c-boron nitride | PBEsol | enthalpy of formation -1.35 eV atom⁻¹ [lab value: formation enthalpy = -266.9 kJ/mol (powder, 298.15 K, fluorine bomb calorimetry)]
ferric fluoride (space group Pmma, No. 51) | r²SCAN+U | enthalpy of formation -2.48 eV atom⁻¹ [lab value: FeF3 (R-3c): formation enthalpy = -1042.3 kJ/mol (298 K)]
Li4Co4RuSi (space group P2/m) | PBEsol | volume per atom 11.4 Å3/atom
luzonite Ga₀.₇₅Al₀.₂₅As (space group P-43m, No. 215) | HSE06 | theoretical E_g^dir 1.66 eV [lab value: Ga0.75Al0.25As (alloy, F-43m): band gap = 1.81 eV (film, 300 K, direct, reflectivity)]
scandium monosilicide (space group P-62m, No. 189) | r2SCAN | enthalpy of formation -0.68 eV atom⁻¹
S (space group I4mm) | rev-vdW-DF2 | volume per atom 31.6 Å3/atom [lab value: S (Fddd): volume = 25.76 Å³/atom (298 K, diffraction)]
Fe₃Ga₅O₁₂ (space group P2₁, No. 4) | r2SCAN | density ρ 5.68 g/cc | formation energy ΔE_cp relative to the most competing phases 25 meV per atom | cohesive energy 5.03 eV atom⁻¹
LaCuAl₃ (space group I4mm, No. 107) | PBEsol | modulus of rigidity (G) 56 GPa | Young's modulus E 139 GPa
AgCrF₇ (space group C2/m, No. 12) | r²SCAN+U+rVV10 | density ρ 3.69 g/cc | formation energy ΔE_cp relative to the most competing phases 33 meV per atom
distorted infinite-layer CaFeO₂ | r²SCAN+U | B_0 113 GPa
Lu₂MgSnO₆ (space group P2₁/c, No. 14) | r2SCAN | net magnetic moment μ 0.00 μB/atom
Lu₂CuFeO₅ (space group P-6m2, No. 187) | r²SCAN+U | net magnetic moment μ 0.00 μB/atom